Calculated properties

Compound & Symmetry & Case & Functional & Result & observed \\
\hline
Zn2GaO6N & P-62m & - & r2SCAN+rVV10 & mean atomic volume 15.0 Å³ per atom & - \\
Mg3YN3 & P63/mmc & - & r2SCAN meta-GGA & formation energy with respect to competing phases 51 meV per atom & - \\
Mg3Y2P4 & P21/c & - & r2SCAN+rVV10 & theoretical band-gap energy 0.09 eV & - \\
FeMoGe & Pnma & double counting: fixed, bands: r2scan, kelvin: 600 & r2SCAN+DMFT at 600 K with a fixed double counting, paramagnetic & paramagnetic DMFT band gap 0.0 eV; largest PM-state long-lived site magnetic moment along one axis calculated with DMFT 1.40 μB; largest single-axis instantaneous local moment from dynamical mean-field theory 2.14 μB & - \\
MnMg2H7 & P42nm & - & r2SCAN meta-GGA & formation energy -0.22 eV atom⁻¹ & - \\
Co3YSi & P4/nmm & - & r2SCAN meta-GGA & magnetic moment per atom 1.13 μB/atom & - \\
A-type yttrium oxide & P-3m1 & - & r2SCAN meta-GGA & ρ_calc 5.54 g/cm3; atomisation energy per atom 7.17 eV atom⁻¹ & Y2O3 (Ia-3): density = 5.01 g/cm³ (298 K), cohesive energy = 7.21 eV per atom (with the zero-point motion left in, extrapolated to 0 K, from enthalpies of formation and atomisation) \\
defect chalcopyrite mercury thiogallate & - & - & HSE06 hybrid DFT & theoretical smallest direct gap 2.66 eV; theoretical Eg (with SOC) 2.64 eV & smallest direct gap = 2.84 eV (thiogallate, 300 K, optical), band gap = 2.84 eV (defect chalcopyrite, 298 K) \\
CmCo3B2 & P6/mmm & - & r2SCAN meta-GGA & ρ_calc 11.26 g/cm3; formation energy with respect to competing phases 33 meV per atom; atomisation energy per atom 5.39 eV atom⁻¹; N(EF) 0.33 per eV per atom & - \\
MnWSiS6 & Pc & - & r2SCAN+rVV10 & magnetic moment per atom 0.00 μB/atom & - \\
AuCuAgNaS2 & P2/c & - & r2SCAN meta-GGA & ρ_calc 6.43 g/cm3; formation energy with respect to competing phases 23 meV per atom; atomisation energy per atom 3.35 eV atom⁻¹ & - \\
Sc2Ge2N4Se & Amm2 & - & r2SCAN+rVV10 & mean atomic volume 14.8 Å³ per atom & - \\